{"formula": "trigonal cesium bismuth bromide", "xc": "PBE+D3", "length of lattice vector a [Å]": 7.972, "lattice parameter c [Å]": 9.884, "experiment": "a = 7.967, c = 9.842 Å (layered vacancy-ordered perovskite, 300 K, powder XRD)"}
{"formula": "cubic antimony trioxide (Sb2O3)", "sg": "Fd-3m", "xc": "r²SCAN+D4", "length of lattice vector a [Å]": 11.149, "experiment": "a = 11.1 Å (senarmontite (cubic))"}
{"formula": "rock-salt hafnium carbide", "xc": "revPBE+D3", "length of lattice vector a [Å]": 4.611, "experiment": "a = 4.636 Å (powder, X-ray diffraction)"}
{"formula": "orthorhombic Rh2Si", "sg": "Pnma", "xc": "r²SCAN+rVV10", "length of lattice vector a [Å]": 5.417, "cell parameter along the b axis [Å]": 3.915, "lattice parameter c [Å]": 7.364, "experiment": "a = 5.41, b = 3.93, c = 7.38 Å (X-ray diffraction, on the paper's own axes)"}
{"formula": "tetragonal CeRu2Si2", "sg": "I4/mmm", "xc": "r²SCAN+rVV10", "length of lattice vector a [Å]": 4.189, "lattice parameter c [Å]": 9.672, "experiment": "a = 4.197, c = 9.797 Å (body-centred tetragonal ThCr2Si2 type, diffraction)"}
{"formula": "cubic rubidium cobalt fluoride (RbCoF3)", "sg": "Pm-3m", "xc": "r²SCANh", "length of lattice vector a [Å]": 4.106, "experiment": "a = 4.138 Å (cubic perovskite, 298 K)"}
{"formula": "orthorhombic barium orthosilicate", "sg": "Pnma", "xc": "rev-vdW-DF2", "length of lattice vector a [Å]": 7.510, "cell parameter along the b axis [Å]": 5.792, "lattice parameter c [Å]": 10.240, "experiment": "a = 7.507, b = 5.811, c = 10.22 Å (powder XRD, on the paper's own axes)"}
{"formula": "cubic ytterbium (Yb)", "sg": "Fm-3m", "xc": "OFR2", "length of lattice vector a [Å]": 5.104, "experiment": "a = 5.46 Å (fcc, 298 K)"}
{"formula": "cubic lead fluoride", "xc": "MS2", "length of lattice vector a [Å]": 5.903, "experiment": "a = 5.927 Å (β, fluorite type)"}
{"formula": "monoclinic KSb", "sg": "P21/c", "xc": "SCAN", "length of lattice vector a [Å]": 7.190, "cell parameter along the b axis [Å]": 6.971, "lattice parameter c [Å]": 13.413, "lattice parameter β [degrees]": 114.93, "experiment": "a = 7.156, b = 6.917, c = 13.355 Å (diffraction, on the paper's own axes)"}
{"formula": "hexagonal Sc5Si3", "sg": "P63/mcm", "xc": "LAK", "length of lattice vector a [Å]": 7.917, "lattice parameter c [Å]": 5.844, "experiment": "a = 7.861, c = 5.812 Å (Mn5Si3 type)"}
{"formula": "orthorhombic sodium nitrite (NaNO2)", "sg": "Imm2", "xc": "PBE0", "length of lattice vector a [Å]": 3.592, "cell parameter along the b axis [Å]": 5.401, "lattice parameter c [Å]": 5.566, "experiment": "a = 3.665, b = 5.358, c = 5.67 Å (diffraction, on the paper's own axes)"}
{"formula": "D022 VNi3", "sg": "I4/mmm", "xc": "PBE", "length of lattice vector a [Å]": 3.530, "lattice parameter c [Å]": 7.211, "experiment": "a = 3.522, c = 7.184 Å (diffraction)"}
{"formula": "scheelite-type zirconium germanate", "xc": "LAK", "length of lattice vector a [Å]": 4.909, "lattice parameter c [Å]": 10.730, "experiment": "a = 4.87, c = 10.57 Å (scheelite type)"}
{"formula": "monoclinic Ga4SnSe7", "sg": "Pc", "xc": "HSE06", "length of lattice vector a [Å]": 7.617, "cell parameter along the b axis [Å]": 6.727, "lattice parameter c [Å]": 13.201, "lattice parameter β [degrees]": 106.12, "experiment": "a = 7.577, b = 6.666, c = 13.023 Å (293 K, X-ray diffraction, on the paper's own axes)"}
{"formula": "tetragonal OsAl2", "sg": "I4/mmm", "xc": "r²SCAN+rVV10", "length of lattice vector a [Å]": 3.151, "lattice parameter c [Å]": 8.297, "experiment": "a = 3.162, c = 8.302 Å"}